Simulation summary

With rVV10, we obtain for GeSi3C3Sn (P3m1) a cell parameter a of 3.114 Å, a lattice constant c of 13.98 Å, a density of 4.407 g cm⁻³ and a mean nearest-neighbour (NN) spacing of 2.026 Å.
With DFT (PBE), we obtain for F3N3Sb4 (C2/m) a ΔHf of -0.58 eV/atom.
With PET-MAD-S 1.6 (machine-learned potential), we obtain for AlB2-type YB2 (P6/mmm) (+2% biaxial strain in the (0001) plane) a softest optical mode frequency at q = 0 (negative if unstable) of 325.9 cm⁻¹.
Calculations on CdHgSTe (R3m) (biaxially strained by +1.5% in the (0001) plane) with DFT (PBE) yield a cell volume per atom of 32.0 Å^3/atom.
When Mg2Sn (Fm-3m) is measured, the Debye temperature is 240 K (300 K). With DFT (PBEsol), we obtain for antifluorite magnesium stannide (Fm-3m) a VRH Poisson's ratio of 0.235, a polycrystalline longitudinal elastic wave velocity vl of 4.747 km s⁻¹, a polycrystalline shear wave velocity of 2.795 km s⁻¹ and a Debye temperature (elastic) of 313.1 K.
Calculations on Hf3N8Si3 (Imm2) with DFT (r2SCAN) (remark: doubtful) yield a ΔHf of -1.31 eV/atom.
Calculations on Sn6SSe5 (Amm2) (-2% biaxial strain in the (001) plane) with rev-vdW-DF2 yield a cell parameter a of 12.50 Å, a unit cell dimension b of 4.147 Å, a lattice constant c of 11.83 Å, a density of 6.172 g cm⁻³, a mean nearest-neighbour (NN) spacing of 2.740 Å and a shortest Sn–X distance (X in the first shell) of 2.626 Å.
With rev-vdW-DF2, we obtain for ordered W0.25Mo0.75Te2 (Pmm2) (biaxially strained by -1.6% in the (010) plane) a harmonic mean of the directional hole effective masses of 0.673 m0, an E_strained − E_unstrained of 6.513 meV per atom and an average in-plane stress (σxx + σyy)/2 (tensile > 0) of -2.567 GPa.
Calculations on Ru2Ni (P-3m1) with DFT (r2SCAN) yield a DOS near EF (about ±0.2 eV) of 1.327 states/eV per atom and an avg. Fermi velocity vF of 3.836 10⁵ m/s.
Calculations on Al4AsP2Sb (Pmm2) (under 3 GPa) with GLLB-SC yield a harmonic mean of the directional hole effective masses of 0.383 m0.
Calculations on B2GaSb3 (P3m1) with DFT (PBE) yield a ΔHf of 0.34 eV/atom.
With DFT (PBE), we obtain for hexagonal AlPdY (P-62m) a DOS near EF (about ±0.2 eV) of 0.699 states/eV per atom.
With DFT (LDA), we obtain for AlO8Si2Ta (I-4m2) a total (electronic + ionic) dielectric constant of 54.9.
Calculations on Mo3Ta2W2 (C2/m) (biaxially strained by -0.8% in the (001) plane) with EAM (force field) yield an E_strained − E_unstrained of 2.884 meV per atom and an average in-plane stress (σxx + σyy)/2 (tensile > 0) of -3.567 GPa.
With DFT (PBE), we obtain for Cu2IrPt (R3m) a DOS near EF (about ±0.2 eV) of 0.928 states/eV per atom and an avg. Fermi velocity vF of 3.503 10⁵ m/s.
With DFT (PBE), we obtain for ordered Mg0.75Zn0.25O (Pm-3m) (+1% [110] uniaxial strain, lateral dimensions fixed) a softest optical mode frequency at q = 0 (negative if unstable) of 174.2 cm⁻¹, an average high-frequency dielectric constant of 3.747 and a static refractive index n(0) averaged over directions of 1.936.
When TeO2 (P212121) is measured, a = 4.351, b = 4.898, c = 8.576 Å (diffraction, on the paper's own axes). When unstrained TeO2 (paratellurite, P43212) is measured, the density is 6.018 g/cm³ (X-ray). Calculations on gamma-tellurium dioxide (biaxially strained by -1% in the (100) plane) with DFT (PBE) yield a cell parameter a of 4.485 Å, a unit cell dimension b of 5.060 Å, a lattice constant c of 8.732 Å, a density of 5.349 g cm⁻³, a mean nearest-neighbour (NN) spacing of 1.900 Å and a shortest O–X distance (X in the first shell) of 1.882 Å.
With PET-MAD-S 1.6 (machine-learned potential), we obtain for Ge5Pb (P21) a cell volume per atom of 23.4 Å^3/atom.
With DFT (PBE), we obtain for YAl2InN4 (Pmm2) a harmonic mean of the directional hole effective masses of 0.335 m0.
Calculations on AlInN3Y (Amm2) with DFT (PBEsol) yield a cell volume per atom of 12.3 Å^3/atom.
Measurements on unstrained LiNbS2 (P63/mmc) find a volume of 15.49 Å³/atom (diffraction). Calculations on LiNbS2 (P-6m2) (biaxially strained by -0.5% in the (0001) plane) with SevenNet-0 (machine-learned potential) yield a cell volume per atom of 15.9 Å^3/atom.
When Sn (I41/amd) is measured, the volume is 27.05 Å³/atom (diffraction). With PET-MAD-S 1.6 (machine-learned potential), we obtain for tin (Pm-3m) a cell volume per atom of 28.6 Å^3/atom.
Calculations on Se2Te2WZr (P3m1) with LDA (VWN) (remark: doubtful) yield a DOS near EF (about ±0.4 eV) of 0.504 states/eV per atom.
With DFT (LDA), we obtain for MgSnO3 (R32) (+1.2% uniaxial strain along [11-20]) an E_strained − E_unstrained of 1.101 meV per atom and a σ_uniaxial (tensile > 0) of 2.715 GPa.